Computed values

Measurements on HfSiO4 (I41/amd) find a formation enthalpy of -2050.6 kJ/mol (hafnon (zircon structure), 298 K, drop solution calorimetry). With r²SCAN, we obtain for zircon-type HfSiO₄ a formation energy from the elements of -3.5 eV atom⁻¹.
With r2SCAN+U, we obtain for NiSiO₃ in R3̄, no. 148 a formation energy from the elements of -2.3 eV atom⁻¹.
With r2SCAN+U, we obtain for AcNpO₄ in R3̄m, no. 166 a formation energy from the elements of -3.5 eV atom⁻¹.
Calculations on L12 CoNi₃ in Pm3̄m, no. 221 with r²SCAN yield a formation energy from the elements of 0.0 eV atom⁻¹.
Calculations on L12 Fe₃Pd in Pm3̄m, no. 221 with r²SCAN yield a formation energy from the elements of 0.0 eV atom⁻¹.
Calculations on CrMnSi₄ in P6₂22, no. 180 with r²SCAN yield a formation energy from the elements of -0.2 eV atom⁻¹.
Calculations on Mg6SeS5 in C2/m with HSE yield a formation energy from the elements of -1.6 eV atom⁻¹.
Calculations on YSbTe in P4/nmm with r2SCAN+rVV10 yield a formation energy from the elements of -1.3 eV atom⁻¹.
Calculations on Sc₂SbTe in Pmma, no. 51 with r2SCAN+rVV10 yield a formation energy from the elements of -1.3 eV atom⁻¹.
Calculations on SnGeS₂ in Pmn2₁, no. 31 with rev-vdW-DF2 yield a formation energy from the elements of -0.4 eV atom⁻¹.
Calculations on Zn₂GaAl in R3m, no. 160 with r2SCAN+rVV10 yield a formation energy from the elements of 0.1 eV atom⁻¹.
With r²SCAN, we obtain for V₄PtB₄ in Immm, no. 71 a formation energy from the elements of -0.8 eV atom⁻¹.
As measured, Au2O3 (Fdd2) has a formation enthalpy of -13 kJ/mol (powder, differential scanning calorimetry of thermal decomposition). Calculations on Au₂O₃ in Fdd2, no. 43 with r2SCANh yield a formation energy from the elements of -0.1 eV atom⁻¹.
Calculations on LuTiN₂ in P4/nmm, no. 129 with r2SCAN+rVV10 yield a formation energy from the elements of -2.0 eV atom⁻¹.
With r2SCAN+rVV10, we obtain for BaBe₈As₂P₄ in Immm, no. 71 a formation energy from the elements of -0.5 eV atom⁻¹.
Calculations on Mn2NSe in Cmcm with r²SCAN yield a formation energy from the elements of -0.7 eV atom⁻¹.
Calculations on YBiAlTe₃ in P3̄m1, no. 164 with r2SCAN+D4 yield a formation energy from the elements of -0.9 eV atom⁻¹.
Calculations on YMn₂H₆ in F4̄3m, no. 216 with r²SCAN yield a formation energy from the elements of -0.4 eV atom⁻¹.
With HSE, we obtain for BaCdTe2 in C2/c a formation energy from the elements of -1.2 eV atom⁻¹.
With r²SCAN, we obtain for Ca2PbO4 in P-62m a formation energy from the elements of -2.3 eV atom⁻¹.
With r²SCAN, we obtain for CsRbHg2Cd4Te7 in Cmm2 a formation energy from the elements of -0.6 eV atom⁻¹.
Calculations on BaSrAuP in F-43m with r2SCAN+rVV10 yield a formation energy from the elements of -1.0 eV atom⁻¹.
Calculations on AgAuICl in Cc with HSEsol yield a formation energy from the elements of -0.3 eV atom⁻¹.
Calculations on Sr₃In₄Ga₂As₆ in C2/c, no. 15 with r²SCAN yield a formation energy from the elements of -0.8 eV atom⁻¹.